First-principles data

crystal  space group  case  experiment  theory  atomic volume [Å3/atom]
W2Ag  Fmmm, No. 69  -  -  EAM (force field)  16.8
Zr2WC2  P4/mbm, No. 127  -  -  LDA+SOC  12.4
Mo4GaGeC2  P-6m2, No. 187  uniaxially strained by -3% along [0001]  -  PET-MAD-S 1.6 (machine-learned potential)  13.2
RbCeTe2  R-3m, No. 166  -  volume 39.57 Å³/atom (diffraction)  PET-OMat-S (machine-learned potential)  41.1
La3AuN3  P4/mmm, No. 123  -  -  HSE03+SOC  18.3
PbCdSn4S6  P2/m, No. 10  external pressure of 8 GPa  -  optPBE-vdW  22.4
ZrHg2Sb  I-4m2, No. 119  -  -  PET-OMAD-S (machine-learned potential)  21.6
Pt5Zn3  Cmmm  -  -  MS0  14.1
WAlO4  C2/m, No. 12  under biaxial strain of +1% in the (100) plane  unstrained WAlO4 (C2/m): volume 9.78 Å³/atom (diffraction)  r²SCAN  10.0
InAl11O17  P63/mmc, No. 194  under biaxial strain of +2% in the (10-10) plane  -  r²SCAN  11.0
SnHg2STe2  P3m1, No. 156  -  -  SG4  31.3
LuTaN2  P63/mmc, No. 194  -  -  PET-OMAD-S (machine-learned potential)  11.3